Calculated properties

According to HSE06@PBE, Zn2SO (space group Cm) (+4.5% shear strain between [001] and [100]) has a calculated smallest direct gap of 2.643 eV.

Experimentally, In0.75Ga0.25P (P63mc) has a band gap of 1.6 eV (nanostructure, 10 K, photoluminescence assigned to band-to-band emission). At the GW (G0W0@PBE) level, In3GaP4 (space group Pmm2) (+3% biaxial strain in the (001) plane) shows a calculated smallest direct gap of 1.040 eV.